| Compound | Symmetry | System | measured | Method | Volume per atom [A^3/atom] |
|---|---|---|---|---|---|
| rhombohedral nickel subsulfide | - | -1.6% uniaxial deformation along [11-20] | unstrained Ni3S2 (R32): volume = 13.60 Å³/atom (diffraction) | DFT (PBEsol) | 12.8 |
| Nb4AlC3 MAX phase | - | +0.75% uniaxial deformation along [1-100] | - | DFT (PBEsol) | 12.8 |
| Ta2SSe3 | R3m | - | - | PBE+D3(BJ) | 20.6 |
| ZrSiO4 (zirconium silicate) | Cmmm | - | ZrSiO4 (I41/amd): volume = 10.99 Å³/atom (diffraction) | LDA+U | 10.0 |
| TaOS | Pmn21 | P = 6 GPa | - | DFT (PBEsol) | 14.5 |
| BaAl2TiO6 | P4/mmm | at 1.5 GPa | - | DFT (PBEsol) | 10.1 |
| θ-TaN | P-6m2 | - | volume = 10.78 Å³/atom (diffraction) | DFT-LDA | 10.4 |
| SnGeSi2O8 | C2 | -2% uniaxial strain along [100] | - | rigid-ion Morse (force field) | 18.8 |
| rhombohedral barium titanate | R3m | P = 4 GPa | BaTiO3 (R3m) at ambient pressure: volume = 12.83 Å³/atom (diffraction) | revPBE | 13.3 |
| In3AlP4 | Amm2 | - | - | PET-MAD-S 1.6 (machine-learned potential) | 24.3 |
| CaPbTi2O6 | P4/mmm | P = 4 GPa | - | DFT (PBEsol) | 11.5 |
| anti-Ruddlesden-Popper Ca4Sb2O | I4/mmm | - | volume = 25.53 Å³/atom (diffraction) | DFT (PBE) | 26.0 |
| Tb3Co3Ga | Cmcm | - | - | DFT (PBE) | 18.9 |
| berthierite (FeSb2S4) | - | P = 2 GPa | FeSb2S4 (Pnma) at ambient pressure: volume = 21.65 Å³/atom (diffraction) | r2SCAN meta-GGA | 19.5 |
| In2AlP3 | Imm2 | - | - | PET-OMat-S (machine-learned potential) | 24.3 |
| ZrNi | P4/nmm | P = 7.5 GPa | ZrNi (Cmcm) at ambient pressure: volume = 16.65 Å³/atom (diffraction) | DFT (PBEsol) | 15.2 |